Simulation summary

Within DFT (r2SCAN), NiCu31Ge4 (Pm) is found to have a volume of 11.8 Å³/atom.
Within r²SCAN+U+rVV10, VO₂(OH) (metavanadic acid) (P1̄) is found to have a volume of 11.8 Å³/atom.
Within DFT (r2SCAN), Li4ZrO4 (Cmcm) is found to have a volume of 10.6 Å³/atom.
Ac₂NTe (P4/nmm) was studied in DFT-PBEsol, where its volume equals 28.3 Å³/atom.
Mn2Ga9 (P21/c) was studied in DFT (r2SCAN), where its volume equals 16.9 Å³/atom.
Sr4TiO6 (I4/mmm) was studied in DFT (r2SCAN), where its volume equals 15.1 Å³/atom.
Mg₉Hg₈Br₁₈ (P3̄m1) was studied in DFT (r2SCAN), where its volume equals 31.8 Å³/atom.
Within DFT-PBEsol, KHf₂Zr₂N₅ (R3̄m) is found to have a volume of 12.9 Å³/atom.
Within DFT (r2SCAN), Y2RuSi (Amm2) is found to have a volume of 21.9 Å³/atom.
ReAu₃AlSi (P4/nmm) was studied in DFT (r2SCAN), where its volume equals 15.5 Å³/atom.
Within DFT (r2SCAN), Pb2Al6SnSi6O24 (P3) is found to have a volume of 15.1 Å³/atom.
Within r²SCAN+rVV10, Li6Bi7Te14 (P2/m) is found to have a volume of 30.0 Å³/atom.
Sc₈Zr₂₈AuC₃₂SCl₆ (P3m1) was studied in DFT (r2SCAN), where its volume equals 14.4 Å³/atom.
Within DFT (r2SCAN), HfTiNbSnB₅ (P6̄m2) is found to have a volume of 11.2 Å³/atom.
cubic cadmium(II) telluride was studied in DFT (r2SCAN), where its volume equals 35.2 Å³/atom. Experimentally, CdTe (F-43m) has a volume of 34.01 Å³/atom (diffraction).
Within r²SCAN+U, Zn11Ni9Al2O22(OH)2 (C2/m) is found to have a volume of 9.3 Å³/atom.
Within DFT (r2SCAN), W₄Mo₄Re₃Si₂₂ (C2/m) is found to have a volume of 13.3 Å³/atom.
Within DFT (r2SCAN), Ti₂V₁₀W₃Ag₅ (P4/nmm) is found to have a volume of 15.1 Å³/atom.
Within r²SCAN+U, MgFe₅V₆O₂₄ (P1) is found to have a volume of 13.0 Å³/atom.
Within DFT (r2SCAN), Lu₂CuGa₃ (P3m1) is found to have a volume of 18.5 Å³/atom.
EuAl₃ (P6₃/mmc) was studied in DFT (r2SCAN), where its volume equals 20.5 Å³/atom.
Sb₂SiO₅ (P2₁/c) was studied in DFT (r2SCAN), where its volume equals 17.5 Å³/atom.
Ge₁₅As₈Te₃Br (Pm3̄n) was studied in r²SCAN+rVV10, where its volume equals 22.3 Å³/atom.
Within hybrid DFT (HSE06), La2UO6 (Fddd) is found to have a volume of 14.2 Å³/atom.
chalcopyrite magnesium germanium diarsenide was studied in r²SCAN+rVV10, where its volume equals 24.4 Å³/atom.
Within DFT (r2SCAN), RbNi₁₄Cu₇Zn₅Te₂ (P4mm) is found to have a volume of 13.4 Å³/atom.
InPO₄ (indium orthophosphate) (Pnma) was studied in DFT (r2SCAN), where its volume equals 12.7 Å³/atom. In experiments on InPO4 (Cmcm), the volume is 11.75 Å³/atom (diffraction).
Within r²SCAN+rVV10, Bi₂ZnCl₄ (R3̄c) is found to have a volume of 29.9 Å³/atom.
Within DFT (r2SCAN), Sm₁₂ScPd₁₁AgSn₁₁ (Amm2) is found to have a volume of 22.7 Å³/atom.
Within optB86b-vdW, Ba₂N (dibarium nitride) (R3̄m) is found to have a volume of 33.7 Å³/atom. As measured, it has a volume of 35.03 Å³/atom (293 K, diffraction).
Within DFT (r2SCAN), TiPbB (Cmmm) is found to have a volume of 17.0 Å³/atom.
Within r²SCAN+rVV10, MnPt3Se7 (P-3) is found to have a volume of 21.4 Å³/atom.